DFT results

compound, space group, case, method, remark, computed band gap [eV], experiment
fluorite-type platinum dialuminide, Fm3̄m, +2% axial strain along [111] at fixed cross-section, BEEF-vdW, -, 0.00, "unstrained PtAl2 (Fm-3m): band gap = 0 eV (a metal, no gap)"
In3GaSe3S, R3m, +1.2% shear strain between [11-20] and [0001], DFT-LDA, -, 0.34, -
orthorhombic intermetallic ZnNi₅, Cmmm, at the lattice parameters of MgNi₅, DFT (PBEsol), -, 0.00, -
monoclinic potassium tetratitanate, C2/m, under an applied pressure of 4 GPa, r2SCAN+D3(BJ), -, 3.63, K2Ti4O9 (C2/m) at ambient pressure: band gap = 3.54 eV (optical absorption edge)
orthorhombic titanium tantalum carbide (TiTa₂C), Cmmm, at the lattice parameters of ZrTa₂C, HSE06 hybrid DFT, -, 0.00, -
orthorhombic intermetallic Zr₄Ni, Fmmm, at the lattice parameters of Nb₄Ni, r2SCAN meta-GGA, -, 0.00, -
hexagonal cesium iron iodide (CsFeI₃), P6₃/mmc, ferromagnetic (0001) sheets with alternating magnetization, HSE06 hybrid DFT, -, 3.30, -
monoclinic chromium palladium oxide (CrPd₂O₆), C2/m, in the ferromagnetic phase, HSE06 hybrid DFT, "doubtful: the run may have ended in a false, metastable or unconverged electronic or spin state", 0.00, -
trigonal lanthanum yttrium lutetium oxide (La₃YLu₂O₉), P3m1, under uniaxial strain of +1.5% in the [0001] direction, WC, -, 3.64, -
CoSnAl2, Cmcm, -, HSE03, -, 0.00, -
tetragonal lead chromium sulfide (PbCrS₂), P4/nmm, -, PBEsol+DMFT, -, 0.00, -
MgZn2HgSe4, Fmm2, -, HSE03, -, 1.75, -